Calculated properties

* Ta4Pt4Al3In (space group P-43m): r2SCAN meta-GGA formation energy from the elements -0.71 eV atom⁻¹
* beta′-MoO3 (space group P21/c): WC (remark: doubtful: it includes the strain energy of another functional's geometry) formation energy from the elements -1.98 eV atom⁻¹ [experiment: MoO3 (orthorhombic, Pnma): formation enthalpy -745.17 kJ/mol (298.15 K, combustion calorimetry)]
* NiAl2 (space group C2/m): DFT-LDA (remark: doubtful: it includes the strain energy of another functional's geometry) formation energy from the elements -0.28 eV atom⁻¹
* BaIr2B2 (space group I4/mmm): DFT (PBEsol) formation energy from the elements -0.49 eV atom⁻¹
* HfSTe (space group P2/m), freestanding sheet, 1 layer: rVV10 formation energy from the elements -1.11 eV atom⁻¹
* Ti3MoIr2 (space group Cmmm): PET-MAD-S 1.6 (machine-learned potential) formation energy from the elements -0.82 eV atom⁻¹
* Y2Ga2Se (space group R-3m): DFT (PBEsol) formation energy from the elements -1.23 eV atom⁻¹
* Zr3ZnIn2 (space group P4/mmm): r2SCAN meta-GGA formation energy from the elements -0.39 eV atom⁻¹
* NaSO2 (space group P2/c): r2SCAN meta-GGA (remark: doubtful: it includes the strain energy of another functional's geometry) formation energy from the elements -1.59 eV atom⁻¹ [experiment: formation enthalpy -1232 kJ/mol for Na2S2O4 (298.15 K, evaluated thermochemical data)]
* Ba4Mo2S5O3 (space group C2/m): r2SCAN meta-GGA formation energy from the elements -2.03 eV atom⁻¹
* CaSc4Ni5 (space group P4/mmm): HSE06 hybrid DFT (remark: doubtful: it includes the strain energy of another functional's geometry) formation energy from the elements -0.40 eV atom⁻¹
* BaCu2GaS4 (space group I-42m): PET-OMAD-S (machine-learned potential) formation energy from the elements -0.85 eV atom⁻¹